{"compound": "Nb3Mo3C2N4", "space_group": "P-3m1", "method": "DFT-PBEsol", "mean atomic volume [A^3/atom]": 10}
{"compound": "fergusonite LaNbO4", "space_group": "C2/c", "system": "-1.5% biaxial strain in the (001) plane", "method": "DFT-PBEsol", "theoretical minimum direct band gap [eV]": 3.697, "expt.": "unstrained LaNbO4 (monoclinic fergusonite, C2/c): band gap = 4.35 eV (powder, UV-vis diffuse reflectance)"}